Calculated properties

ZrSnS4 [P2/m] / B3LYP / computed band gap 1.13 eV
In₃Al₂P₅ [Cm] / HSE06@PBE / computed band gap 1.90 eV; vs measured: In3Al2P5 (alloy, P63mc): band gap = 2.23 eV (nanostructure, 300 K, photoluminescence)
PbSnSe2 [R-3m], (11-20) surface, 4.3 Å film / HSEsol / computed band gap 1.74 eV
wurtzite CdS [P6₃mc], (112̄0) slab, film 6.2 angstroms in thickness / HSE06@PBE / computed band gap 2.97 eV; vs measured: bulk CdS (P63mc): band gap = 2.5 eV
MgZn₃O₄ [R3̄m], (112̄0) slab, film 6.1 angstroms in thickness / HSE03 / computed band gap 1.74 eV; vs measured: MgZn3O4 (alloy, P63mc): band gap = 3.83 eV (film, optical absorption)
RuO₂ [Pa3̄], (001) slab, film 7.2 angstroms in thickness / RPBE / computed band gap 0.00 eV; vs measured: bulk RuO2 (rutile, P42/mnm): band gap = 0 eV (metallic, no gap)
Ga₂AlP₂As [Cm], (010) slab, film 3.9 angstroms in thickness / PBE0@PBE / computed band gap 3.32 eV
ScGa [Pm-3m], (110) surface, 4.7 Å film / r2SCAN meta-GGA / computed band gap 0.00 eV
Nb2WVO8 [Cmm2] / HSE06 hybrid DFT (remark: not the ground state) / computed band gap 0.00 eV
CuO [P4₂/mmc], (101) slab, film 5.1 angstroms in thickness / rev-vdW-DF2 / computed band gap 0.00 eV
IrSbS [Pmn2₁], (100) slab, film 3.8 angstroms in thickness / PBE0@PBE / computed band gap 1.40 eV
HfZrC [Pmn21], (100) surface, 8.3 Å film / DFT-LDA / computed band gap 0.00 eV